DFT results

Formula; Space group; System; measured; Theory; Result
C3H5AuClN; P21/m; at 1 GPa; C3H5AuClN (P21/m): a = 4.463, b = 6.301, c = 10.063 Å (single crystal, 203 K, single-crystal X-ray diffraction, on the paper's own axes); r2SCAN+D3(BJ); "a 4.167 angstrom; unit cell dimension b 6.035 angstrom; unit-cell parameter c 9.875 angstrom; density ρ 3.867 g/cc; mean NN distance 1.284 angstrom; shortest H nearest-neighbour distance 1.087 angstrom"
HfZrPtCo; F-43m; -; -; DFT-PBEsol; "density of states N(E) averaged over approximately EF ± 0.2 eV 1.039 states/eV per atom; ⟨vF⟩ 4.476 10⁵ m/s; Voigt–Reuss–Hill shear modulus 27.43 GPa; Young's modulus (Voigt–Reuss–Hill average) 78.11 GPa; C11 189.9 GPa; C12 161.2 GPa"
HfPdFeGa; I-4m2; -; -; MGGAC; magnetic moment per atom 0.00 μB/atom
Sc4SnAsTe2; P2/m; -; -; PET-OMat-S (machine-learned potential); frequency of the lowest Γ-point optical mode (negative values denote imaginary frequencies) 61.92 cm^-1
Fe3GeTe2; P63/mmc; -; saturation moment per atom = 0.7391 μB (2 K, vibrating-sample magnetometry); hybrid DFT (HSE06); magnetic moment per atom 1.34 μB/atom
Pb4Zn4S7Se; P3m1; lattice fixed to that of Pb4Cd4S7Se; -; hybrid DFT (HSE06); calculated bandgap 1.20 eV
BAl3SbAs3; P3m1; -; -; DFT-PBEsol; frequency of the lowest Γ-point optical mode (negative values denote imaginary frequencies) 44.51 cm^-1
Mg3Al2S6; R3; -; -; DFT (r2SCAN); electron effective mass m* 0.32 m₀